At the r²SCAN level, trigonal intermetallic Zr$_{2}$PdMn$_{3}$Al$_{2}$ in P3m1, #156 shows a volume per atom of 17.4 Å³/atom. According to GGA-PBEsol, Ruddlesden-Popper Ba$_{2}$ZrO$_{4}$ has a volume per atom of 16.6 Å³/atom. In experiments on Ba2ZrO4 (I4/mmm), the volume is 17.16 Å³/atom (diffraction). According to r²SCAN, orthorhombic LaYScGaC in Pmmm, #47 has a volume per atom of 22.9 Å³/atom. According to OFR2, cubic intermetallic Fe$_{7}$Al in Fm$\bar{3}$m, #225 has a volume per atom of 11.7 Å³/atom. According to r²SCAN, hexagonal CuAgNa$_{2}$Te$_{2}$ in #187 has a volume per atom of 25.2 Å³/atom. According to MS-B86bl, hexagonal Mo$_{4}$AuGeC$_{2}$ in P$\bar{6}$m2, #187 has a volume per atom of 13.5 Å³/atom. According to PET-OMAD-S (machine-learned potential), tetragonal Pd$_{6}$SbTe$_{2}$ in I4mm, #107 ((001) plane strained biaxially by -1%) has a volume per atom of 18.5 Å³/atom. According to GGA-PBEsol, CoPdNiSi6 in P3m1 has a volume per atom of 13.7 Å³/atom. At the HSE level, hexagonal intermetallic Hf$_{3}$Zr$_{3}$VBi$_{2}$ in P$\bar{6}$2m, #189 shows a volume per atom of 22.3 Å³/atom. According to HSE06+D3, triclinic C$_{16}$H$_{10}$ZnN$_{4}$O$_{2}$ in P$\bar{1}$, #2 (uniaxially strained by +1.2% along [100]) has a volume per atom of 10.0 Å³/atom. At the GGA-PBEsol level, LiSeAsS in Cm (-1% biaxial strain in the (100) plane) shows a volume per atom of 19.3 Å³/atom. At the r²SCAN level, tetragonal Pb$_{4}$Rh$_{2}$Au$_{2}$CN in I4/mmm, #139 shows a volume per atom of 20.9 Å³/atom. At the r²SCAN+D3(BJ) level, trigonal Hf$_{2}$ZrS$_{4}$Se$_{2}$ in P$\bar{3}$m1, #164 shows a volume per atom of 23.3 Å³/atom. At the M06-SX level, trigonal Sr$_{2}$MgH$_{6}$ (strontium magnesium hydride) in P$\bar{3}$m1, #164 shows a volume per atom of 12.4 Å³/atom. According to GGA-PBEsol, cubic Ca$_{6}$AlSnO$_{2}$ (calcium aluminum tin oxide) in Fm$\bar{3}$m, #225 ((001) plane strained biaxially by -1.5%) has a volume per atom of 21.5 Å³/atom. At the PET-MAD-S 1.6 (machine-learned potential) level, orthorhombic AgHg$_{2}$InSe$_{4}$ (silver mercury indium selenide) in Fmm2, #42 shows a volume per atom of 28.9 Å³/atom. According to GGA-PBEsol, monoclinic Rb$_{2}$Ag$_{2}$HfTe$_{4}$ (rubidium silver hafnium telluride) in C2/m, #12 ((001) plane strained biaxially by +1%) has a volume per atom of 30.9 Å³/atom. According to SevenNet-l3i5 (machine-learned potential), cubic intermetallic TiWMn$_{4}$ in F$\bar{4}$3m, #216 has a volume per atom of 12.4 Å³/atom. At the r²SCAN+rVV10 level, trigonal Sn$_{2}$As$_{2}$Te$_{5}$ in P$\bar{3}$m1, #164 (P$\bar{3}$m1 ordered phase, 14% dissimilar pairs) shows a volume per atom of 29.9 Å³/atom. At the GGA-PBEsol level, tetragonal Ba$_{4}$GeBr$_{10}$ in I4/m, #87 shows a volume per atom of 34.8 Å³/atom. According to r²SCAN, hexagonal tantalum diboride (uniaxially strained by +1.2% along [11$\bar{2}$0]) has a volume per atom of 9.2 Å³/atom. In the lab, unstrained TaB2 (P6/mmm) shows a volume of 8.81 Å³/atom (diffraction). According to rVV10, orthorhombic carbon disulphide in Cmce, #64 ((010) plane strained biaxially by +4.5%) has a volume per atom of 25.7 Å³/atom. According to HSE12s, BaCa3Rh6Cu2 in R3m (-3.6% uniaxial strain along [0001]) has a volume per atom of 17.6 Å³/atom. According to r²SCAN, orthorhombic intermetallic WRu$_{2}$Pt in Amm2, #38 has a volume per atom of 14.6 Å³/atom.